First-principles data

* HfSiO$_{4}$ (Cmmm): GGA-PBEsol static dielectric constant 21.8 [measured: HfSiO4 (I41/amd): static permittivity = 9.71 (powder, LCR meter at 1 MHz)]
* MgZnO2 (P4/mmm), -3% uniaxial strain along [100]: GGA-PBEsol static dielectric constant 15.7
* Ga$_{2}$AlN$_{3}$ (Immm): GGA-PBEsol static dielectric constant 36.6
* 2H-SiC, (0001)-plane biaxial strain: -0.5%: GGA-PBE static dielectric constant 10.5 [measured: unstrained SiC (α, P63mc): static permittivity = 9.7 (298 K, DC)]